{"compound": "AcO6ScW", "space_group": "P312, trigonal", "method": "SevenNet-0+D3(BJ) (machine-learned potential)", "remark": "without LO-TO splitting", "highest zone-center phonon frequency [cm⁻¹]": 711}
{"compound": "GeO4Ti", "space_group": "I-4m2, tetragonal", "method": "HISS", "remark": "without LO-TO splitting", "highest zone-center phonon frequency [cm⁻¹]": 793}
{"compound": "ordered Ga0.25Al0.75As0.75Sb0.25", "space_group": "P3m1, trigonal", "system": "-2.4% biaxial strain in the (0001) plane", "method": "HSE06", "remark": "without LO-TO splitting", "highest zone-center phonon frequency [cm⁻¹]": 393}
{"compound": "WZ indium arsenide", "system": "-1.6% uniaxial strain along [0001]", "method": "PET-MAD-S 1.6+D3(BJ) (machine-learned potential)", "remark": "without LO-TO splitting", "highest zone-center phonon frequency [cm⁻¹]": 215, "experimental value": "InAs (P63mc): highest zone-centre phonon = 217.2 cm⁻¹ (nanostructure, 78 K, Raman scattering)"}